Simulation summary

Calculations on a (011)-oriented Y3InO surface in Ama2 (top layer half a plane of Y, then In) with r²SCAN+rVV10 yield a workfunction of 3.49 eV.
With PBE0, we obtain for Mg on Al's site next to N on O's site in α-Al2O3 in R-3c (remark: Mg_Al–N_O(+4) can rearrange into a lower defect; Mg_Al–N_O(+4) may not be converged) an association energy (Mg_{Al}^+ + N_{O}^3+ -> (Mg_{Al}–N_{O})^4+, isolated defects minus complex) of 1.88 eV.
With r²SCAN, we obtain for a (110)-oriented Mg5SeS4 surface in I4/mmm (top layer Mg5SeS4, then Mg5SeS4) an E_surf of 0.45 J m⁻².
Calculations on magnesium incorporated on the aluminum sublattice in Sr6Y2Al4O15 in C2 (direct coordinates 0.19 0.05 0.76, Wyckoff symbol 4c) with HSE06 yield a (+/-) thermodynamic transition level above the valence band edge of 1.07 eV and a (+/-) thermodynamic transition level below the conduction band edge of 4.66 eV.
Calculations on YBiTe3 in R3m with r²SCAN+rVV10 yield an exfoliation energy (E_exf) of 22.1 meV/Å^2, an exfoliation energy per atom of 73 meV/atom, a work function difference ΔΦ between the two faces of the monolayer of 1.20 eV, a layer thickness between outermost atomic planes of 7.33 angstrom and a monolayer strain on release from the crystal of 0.2 %.
With HSE06, we obtain for Al vacancy in BaAl(BO3)F2 in P-62c (remark: further charges may be stable) a (2+/+) thermodynamic transition level above the valence band edge of 0.77 eV, a (2+/+) thermodynamic transition level below the conduction band edge of 7.54 eV, a (+/0) thermodynamic transition level above the valence band edge of 1.06 eV, a (+/0) thermodynamic transition level below the conduction band edge of 7.24 eV, a (0/2-) thermodynamic transition level above the valence band edge of 2.38 eV and a (0/2-) thermodynamic transition level below the conduction band edge of 5.92 eV.
With r²SCAN, we obtain for a (110)-oriented titanite-type CaAlTaO5 surface (top layer O, then Ca) an occupied surface-state energy referenced to the valence band top of 0.41 eV and a mean tensile surface stress (τ11 + τ22)/2 of -1.0 N/m.
Calculations on a random substitutional alloy of Sc2Ge1.3Si0.7O7 in C2/m with HSE06 yield a calculated band gap Eg of 6.46 eV.
Calculations on a (11-20)-oriented MgZn4O5 surface in P3m1 (top layer MgZn4O5, then MgZn4O5, from the bulk band edges) with r²SCAN yield an IP of 5.89 eV.
Calculations on a (110)-oriented ZnMn2Te4 surface in Fd-3m (top layer half a plane of Te, then Mn and, on the other side, top layer half a plane of Te, then ZnMnTe2) with r²SCAN+rVV10 yield a surface energy γ̄ (mean of top and bottom surfaces) of 0.63 J m⁻² and an average of the principal surface stresses (mean of both faces, tension positive) of 0.0 N/m.
Calculations on a strontium monovacancy in SrLaMgTaO6 in Pc with r²SCAN with HSE06 band edges yield a zero-phonon line energy E_ZPL for capture of an electron by the defect with charge -1 of 4.34 eV, a reorganisation energy λ for electron capture by a centre of charge -1 of 1.30 eV, an average phonon energy ⟨ħω⟩ for electron trapping at a defect of charge -1 of 50 meV, a S (Huang–Rhys, lower bound) for e⁻ capture at q = -1 of 26.2, a classical barrier for electron capture by multiphonon emission at a center of charge -1 of 1.78 eV and a peak emission energy Eem for electron capture at charge -1 (if radiative) of 3.04 eV.
Calculations on As on Y's site in cubic Y2O3 in Ia-3 (site 8a at 0 0 0) with DD-RSH-CAM yield a (2+/0) thermodynamic transition level above the valence band edge of 3.45 eV, a (2+/0) thermodynamic transition level below the conduction band edge of 3.61 eV, a (0/2-) thermodynamic transition level above the valence band edge of 5.56 eV and a (0/2-) thermodynamic transition level below the conduction band edge of 1.49 eV.
With r²SCAN+rVV10, we obtain for a neutral lanthanum monovacancy in BaLa2Te4 in Pnma (Wyckoff 4c, x = 0.44, y = 0.25, z = 0.89, lanthanum-rich) an unrelaxed formation energy E_f of 7.33 eV and a ΔM_net of 1 Bohr magnetons.
Calculations on a (110)-oriented K2HgO2 surface in I4/mmm (top layer K2HgO2, then K2HgO2) with r²SCAN yield an E_surf of 0.23 J m⁻².
Calculations on a random alloy of Hf0.733Mg0.267Rh in Pm-3m with r²SCAN (remark: The cell didn't keep the structure that is given, since it was strained by 5%, so its values are those of a distorted form) yield a formation enthalpy of -0.89 eV/atom.
With r²SCAN, we obtain for a pair made of strontium incorporated on the hafnium sublattice and nitrogen incorporated on the oxygen sublattice in monoclinic HfO2 (remark: N_O–Sr_Hf(0) has rearranged away from the named sites; the host may rearrange around N_O–Sr_Hf(0)) a metastable (+/0) thermodynamic transition level above the valence band edge of 0.86 eV.
With r²SCAN+rVV10, we obtain for BaSrZnGa in R3m a calculated band gap Eg of 0.00 eV.
Calculations on a random alloy of SrScTbS4 in Pnma with r²SCAN yield a formation enthalpy of -2.38 eV/atom.
With HSE06, we obtain for a (010)-oriented TeO3 surface in Pnna (top layer half a plane of O, then O and Te, from the bulk band edges) an E_vac − E_CBM of 7.24 eV.
With r²SCAN+U, we obtain for rhombohedral LaFeO3 in R-3c a volume of 12.2 Å³/atom. Experimentally, LaFeO3 (Pnma) has a volume of 12.11 Å³/atom (diffraction).
Calculations on a native fluorine interstitial in 4M-YSeF (in the growth regime where the defect forms most readily) with r²SCAN with HSE06 band edges (remark: further charges may be stable) yield an E_f(q = +1, EF = E_VBM) of 1.30 eV and an E_f(q = -1, EF = E_VBM) of 2.75 eV.
With HSE06, we obtain for a (011)-oriented SrMg2O3 surface in Immm (top layer half a plane of Sr, then O, from the bulk band edges) an IP of 4.34 eV.
With HSE06, we obtain for nitrogen incorporated on the sulfur sublattice in CdAlSbS in R3m a (0/-) thermodynamic transition level above the valence band edge of 0.05 eV and a (0/-) thermodynamic transition level below the conduction band edge of 0.99 eV.
With r²SCAN, we obtain for tin diffusing interstitially in ordered crystalline InGaZnO4 in P2/m (net charge +4) (remark: In r2SCAN a form with the displaced host atom further from the guest, or the host further rearranged, lies up to 0.9 eV below the lowest compact form) a migration barrier height along [0 1 0] of 1.47 eV, an upper bound on the migration barrier in the (0 0 1) plane of 1.77 eV and an upper bound for the barrier height of long-range 3-D migration of 2.72 eV.
With r²SCAN, we obtain for a (100)-oriented Ti3Mn2In surface in P4/mmm (top layer Mn2In, then 3 Ti and, on the other side, top layer 3 Ti, then Mn2In) a surface energy γ̄ (mean of top and bottom surfaces) of 2.47 J m⁻² and an average of the principal surface stresses (mean of both faces, tension positive) of 1.7 N/m.
Calculations on a copper monovacancy in kesterite AgCuZnSnSe4 with HSE06 yield a (0/-) thermodynamic transition level above the valence band edge of 0.03 eV and a (0/-) thermodynamic transition level below the conduction band edge of 0.76 eV.
Calculations on a (110)-oriented weberite-type Gd3NbO7 surface in Cmcm (top layer half a plane of O, then 2 O and Gd, from the bulk band edges) with HSE06 yield an IP of 6.85 eV.
With HSE06, we obtain for a (20-1)-oriented Dy4B4O11F2 surface in C2/c (top layer BO (out of BOF), then F (out of BOF), O, O, O, B, DyO, Dy2O, DyO, B, O, O, O, BOF, BOF and O, from the bulk band edges) (remark: 4f levels left out) an IP of 7.90 eV.
Calculations on arsenic diffusing interstitially in wurtzite GaN (triply positive) with HSE06 (remark: this method missed its lab check) yield a migration barrier in the (0 0 1) plane of 1.20 eV.
Calculations on a pair made of scandium incorporated on the zirconium sublattice and carbon incorporated on the oxygen sublattice in monoclinic ZrO2 with HSE06 yield a M_tot (q = +5) of 0 Bohr magnetons, a M_tot (q = +1) of 2 Bohr magnetons and a M_tot (q = -3) of 0 Bohr magnetons.
With r²SCAN+rVV10, we obtain for a (100)-oriented Ba2ZnAsN surface in P21/m (top layer BaN, then Ba, from the bulk band edges) an E_vac − E_CBM of 1.19 eV.
Calculations on the (100) surface of La3Cu2Al3 in Cmcm (ending in La3Cu2Al3 over La3Cu2Al3) with r²SCAN yield a workfunction of 3.26 eV.